Calculated properties

Tl2LaSbS4 in P1 (no spin) was studied in r²SCAN+rVV10, where its formation enthalpy equals -1.02 eV per atom.

Within r2SCAN, BiTiF7 in P2_1, monoclinic is found to have a shear modulus μ of 25 GPa and a tensile modulus of 59 GPa.

Mo4BS8Br3 in P-6, hexagonal was studied in r²SCAN+rVV10, where its formation enthalpy equals -0.87 eV per atom.

Within r2SCAN, Sc2CO in R-3m, rhombohedral is found to have a shear modulus μ of 128 GPa and a tensile modulus of 308 GPa.

HoScNi in Pnma, orthorhombic was studied in r2SCAN, where its bulk modulus B equals 74 GPa.

Within r2SCAN, Pd5Au2O8 in P-1, triclinic is found to have a calculated bandgap of 0.06 eV.

Se8S(100) surface in C2, monoclinic was studied in r²SCAN+rVV10, where its IP equals 5.36 eV.

Within HSE06, Sn2GeSi in I-42d is found to have a phonon thermal conductivity along a at room temperature from the BTE with HSE06 force constants of 62.94 W/(m·K), a HSE06-BTE κl ∥ b at room temperature of 62.94 W/(m·K), a κL along c at room temperature (HSE06, phonon BTE) of 59.80 W/(m·K), a HSE06 BTE mean free path Λ50 at 50% thermal conductivity accumulation at room temperature of 2159.4 nm, an isotopically pure mean κL at room temperature (HSE06, BTE) of 70.47 W/(m·K) and a four-phonon contribution to the total scattering rate of heat-carrying phonons at room temperature (HSE06) of 20 %.

Within r2SCAN, ZnIn2GeN4 in I-42m, tetragonal is found to have a D_calc of 6.56 g/cm^3, a formation energy ΔEcp relative to the most competing phases of 45 meV per atom and an energy of cohesion of 3.82 eV per atom.

Within the Bethe-Salpeter equation (on r²SCAN's bands, from G0W0's gap), BaSrO2 in Fd-3m (gap: G0W0) is found to have a calculated energy of the lowest optically active exciton (with Eg from G0W0) of 4.03 eV.

HfTi3N in Pmn21 was studied in r2SCAN, where its shear modulus μ equals 62 GPa and its tensile modulus equals 163 GPa.

AlSi8S in P-3m1, trigonal was studied in rev-vdW-DF2, where its net spin moment equals 0.00 μB/atom.

BaAgCrTeO6 in F-43m, cubic was studied in HSE06, where its calculated bandgap equals 2.13 eV.

Be2B2O5 in Pbcn, orthorhombic was studied in r2SCAN, where its net spin moment equals 0.00 μB/atom.

SnGeO4(111) surface in P2/c, monoclinic was studied in r2SCAN, where its γ_surf equals 1.45 J/m^2.

Within r2SCAN, TiVOs6B16 in P-6m2, hexagonal is found to have an intrinsic resistivity at 300 K of 13.5 μΩ-cm.

BaNi2 in P21/m was studied in r²SCAN+rVV10, where its net spin moment equals 0.38 μB/atom.

CaI2 in P-3m1, trigonal (temperature: 300) was studied in r²SCAN+rVV10, where its κ_lat along the highest-conductivity axis (T = 300 K, r2SCAN+rVV10) equals 3.0 W/(m·K), its average lattice thermal conductivity κL at room temperature without isotope scattering (Boltzmann transport equation, r2SCAN) equals 2.26 W/(m·K), its four-phonon contribution to the total scattering rate of heat-carrying phonons at room temperature (BTE, r2SCAN) equals 17.0 %, its phonon MFP at 50% of cumulative κL at room temperature from the Boltzmann transport equation with r2SCAN equals 17.8 nm, its κL along a at room temperature (BTE, r2SCAN) equals 3.01 W/(m·K) and its BTE-calculated b-direction phonon thermal conductivity κph at room temperature in r2SCAN equals 3.01 W/(m·K).

chalcopyrite BeSiN2(110) surface was studied in r2SCAN, where its IP equals 6.37 eV.

Sm2Zr2O7 in Fd-3m was studied in r2SCAN, where its bulk modulus B equals 178 GPa. Experimentally, Sm2Zr2O7 (Fd-3m) has a bulk modulus of 173 GPa (ultrasonic pulse-echo).

C15 TiFe2 was studied in r2SCAN, where its largest local moment equals 2.49 Bohr magnetons, its saturation magnetic polarisation Js equals 0.99 T and its absolute spin polarisation at the Fermi level equals 6 %. In experiments on TiFe2 (P63/mmc), the ordered moment is 1.4 μB (for Fe, the largest, on the 6h site, at 4 K).

Mg3CdSb8 in C222, orthorhombic (temperature: 600, bands: hse06, carriers: holes, doping: 19) was studied in strained cells' stresses (r²SCAN+rVV10), where its longitudinal modulus M passed to AMSET equals 54 GPa.

Within HSE06, ZrS3 in P21/m is found to have a calculated bandgap of 1.98 eV. In the lab, it shows an optical gap of 2.2 eV (ZrSe3 type, optical absorption).

ZrTiRu2Rh2Al2 in I-42d, tetragonal was studied in HSE06, where its calculated Eg^dir equals 0.37 eV, its D_calc equals 8.64 g/cm^3 and its formation energy ΔEcp relative to the most competing phases equals 11 meV per atom.